Simulation summary

We ran r²SCAN on rhombohedral BiFeO3 (space group R3c) (+4.5% shear strain between [1-100] and [0001]) and found that its conduction-band effective mass is 4.36 m0.
When ZrCrSb (space group #62) (+0.8% strain applied along the [010] axis) is calculated with r²SCAN, the largest on-site spin moment is 3.448 μ_B, the E<sub>strained</sub> − E<sub>unstrained</sub> is 0.451 meV/atom and the tension-positive uniaxial stress is 0.915 GPa.
When Pt<sub>4</sub>AgPdSi<sub>2</sub> (space group #8) is calculated with LDA, the density of electronic states g(E) within roughly 0.2 eV on either side of the Fermi level is 0.363 states/eV per atom.
When ZrTe5 (space group Cmcm) (-0.75% uniaxial strain along [001]) is calculated with rev-vdW-DF2, the calculated E<sub>gap</sub> is 0.00 eV. Measurements on unstrained ZrTe5 (Cmcm) find a band gap of 0.04 eV (255 K, ARPES).
We ran PBEsol on Cs<sub>2</sub>NaVClF<sub>5</sub> (space group #107) and found that its net spin moment is 0.20 μB per atom.
When Fe3Pt4Al (space group Pmmm) is calculated with r²SCAN, the volume is 14.0 Å^3/atom.
When InGa<sub>2</sub>Al<sub>3</sub>Sb<sub>6</sub> (space group #146) is calculated with PBEsol, the volume is 29.8 Å^3/atom.
When AgAlSe<sub>2</sub> (space group #38) is calculated with r²SCAN, the reflectance (589 nm) is 22.05 %, the 589 nm refractive index is 2.745, the extinction coefficient at 589 nm is 0.246, the 193 nm refractive index is 2.216 and the extinction coefficient at 193 nm is 1.918. As measured, AgAlSe2 (chalcopyrite, I-42d) has a refractive index of 2.47.
We ran r2SCAN0 on In<sub>3</sub>Ga<sub>3</sub>NP<sub>4</sub>As (space group #1) (+1.5% biaxial strain parallel to (010), zero out-of-plane strain) and found that its calculated E<sub>gap</sub> is 1.70 eV.
When ordered Sr<sub>3</sub>Al<sub>0.5</sub>In<sub>0.5</sub>O (space group #225) (+1.5% biaxial strain parallel to (001), zero out-of-plane strain) is calculated with r²SCAN, the density of electronic states g(E) within roughly 0.2 eV on either side of the Fermi level is 0.844 states/eV per atom, the E<sub>strained</sub> − E<sub>unstrained</sub> is 3.174 meV/atom and the average in-plane stress (tensile positive) is 1.260 GPa.
We ran HSE06 on Ga4Al3In3P4Sb6 (space group Cm) (at 6 GPa) and found that its lattice constant a is 33.90 angstrom, its b is 4.119 angstrom, its lattice constant c is 7.126 angstrom, its calculated density is 5.216 g/cm³, its nearest-neighbor distance averaged over all atoms is 2.444 angstrom and its min. Ga–1NN distance is 2.317 angstrom.
We ran r²SCAN on CoMn<sub>7</sub>B<sub>4</sub> (space group #38) (remark: doubtful) and found that its net spin moment is 0.64 μB per atom.